compound; symmetry; system; method; remark; result; experimental value
hexagonal close-packed Mg; -; biaxial ε∥ = -2%, (0001) plane; EAM (force field); -; "energy relative to the unstrained structure 4.877 meV atom⁻¹; half-trace of the in-plane stress tensor (compression negative) -1.693 GPa"; -
CoRu3; Pmm2, no. 25; -; GGA-PBEsol; -; formation energy from the elements 0.1 eV/atom; -
HfSSe; P3m1, no. 156; -1.5% [1-100] uniaxial strain; PET-OMAD-S+D3(BJ) (machine-learned potential); without LO-TO splitting; highest Γ-point phonon frequency 312 1/cm; -
HfTiN2; P-6m2; -; r²SCAN; -; density of states N(E) averaged over approximately EF ± 0.2 eV 0.263 states/eV per atom; -
Ga4AlAs5; Imm2; -; SevenNet-0 (machine-learned potential); -; V/N 24 Å³ per atom; -
TiSSe; P-3m1, no. 164; -; PBE+D3(BJ); -; "mass density 4.444 g/cm^3; mean nearest-neighbour distance 2.467 Å; unit-cell parameter a 3.381 Å; lattice parameter c 12.00 Å; average nearest-neighbor distance at the 6-coordinate Ti site 2.495 Å"; -
rock-salt YbSe; -; -; GGA-PBE; doubtful; V/N 26 Å³ per atom; volume 22.67 Å³/atom (diffraction)
MgZnO2; P-4m2; -1.5% biaxial strain in the (001) plane; GGA-PBE; -; "unit-cell parameter a 3.235 Å; lattice parameter c 4.651 Å; mass density 4.152 g/cm^3; mean nearest-neighbour distance 1.985 Å; shortest Mg–X distance (X in the first shell) 1.978 Å; distance from Mg to its farthest first-shell neighbor 1.978 Å"; -